First-principles data

[DFT-r2SCAN] monoclinic CsCu3Se2 (space group C2/m, #12): energy of formation = -0.52 eV per atom
[DFT-PBE] monoclinic PbS2O7 (space group C2/c, #15): energy of formation = -1.30 eV per atom
[DFT-HSE06] Mn2OSe (space group P4/mmm): calculated band gap = 2.00 eV
[r²SCAN+rVV10] VPSe3 (space group R-3): largest atomic moment = 2.33 μB, magnetisation = 0.00 T, lead of parallel spins over the best other order = -202 meV per magnetic atom
[r²SCAN+rVV10] tetragonal Cs2RbCdI5 (space group I4/mcm, #140): energy of formation = -1.42 eV per atom
[DFT-HSE06] rhombohedral ZrBr (space group R-3m, #166): calculated band gap = 0.00 eV
[DFT-r2SCAN] tetragonal Li2LaBO4 (space group I-42m, #121): energy of formation = -2.79 eV per atom
[rev-vdW-DF2] BeTe2 (space group P-421m): net moment = 0.00 μB per atom
[DFT-PBE] hemimorphite (Zn4Si2O7(OH)2·H2O): energy of formation = -1.72 eV per atom [experiment: formation enthalpy = -3865 kJ/mol for Zn4Si2H4O10, or -2.003 eV/atom (298.15 K, melt solution calorimetry)]
[r²SCAN+rVV10] Cs2TlBi3 (space group P63/mmc): calculated band gap = 0.00 eV
[r²SCAN+rVV10] orthorhombic ZrPCl (space group Pmmn, #59): volume = 23.8 Å³ per atom
[DFT-PBE] orthorhombic KBaIrP2 (space group Cmcm, #63): volume = 25.5 Å³ per atom